PET-OMat-S (machine-learned potential) run on Al5In3P2N2Sb4 (space group Cm) (remark: without LO-TO splitting) finished: ω_max(Γ) = 567 cm⁻¹
SevenNet-0 (machine-learned potential) run on In2GaAlO6 (space group R3) (remark: without LO-TO splitting) finished: ω_max(Γ) = 625 cm⁻¹
DFT-PBE run on zirconium diselenide (space group P4_2/nmc) (remark: without LO-TO splitting) finished: ω_max(Γ) = 223 cm⁻¹
vdW-DF-C09 run on NiAs-type titanium(II) sulfide, [11-20] axis strained by +3%, remaining dimensions unchanged (remark: without LO-TO splitting) finished: ω_max(Γ) = 346 cm⁻¹
GFN1-xTB (tight binding) run on wurtzite InAs (space group P63mc), -1% biaxial strain in the (0001) plane (remark: without LO-TO splitting) finished: ω_max(Γ) = 237 cm⁻¹; vs measured: InAs (P63mc): highest zone-centre phonon 217.2 cm⁻¹ (nanostructure, 78 K, Raman scattering)
DFT-PBEsol run on GeSiO4 (space group Cmmm), uniaxial [001] strain of +1.2% (remark: without LO-TO splitting) finished: ω_max(Γ) = 872 cm⁻¹
DFT-PBE run on titanium mononitride (space group Fm-3m), in the ScN lattice (remark: without LO-TO splitting) finished: ω_max(Γ) = 305 cm⁻¹
SevenNet-l3i5 (machine-learned potential) run on Cs2Zn3N2Te (space group P6/mmm) (remark: without LO-TO splitting) finished: ω_max(Γ) = 696 cm⁻¹
PBE+D3(BJ) run on InGaS2 (space group R3m) (remark: without LO-TO splitting) finished: ω_max(Γ) = 323 cm⁻¹
PBE+D3(BJ) run on trigonal tellurium (space group P3_121) (remark: without LO-TO splitting) finished: ω_max(Γ) = 126 cm⁻¹; vs measured: highest zone-centre phonon 144 cm⁻¹ (crystalline tellurium (helical chains), Raman spectroscopy)
DFT (LDA) run on antimony(III) telluride, sheet (remark: without LO-TO splitting) finished: ω_max(Γ) = 183 cm⁻¹
vdW-DF-cx run on MgPbO2 (space group P4mm) (remark: doubtful: it relaxed to a cell whose proportions differ from the given one's by over 8%; without LO-TO splitting) finished: ω_max(Γ) = 554 cm⁻¹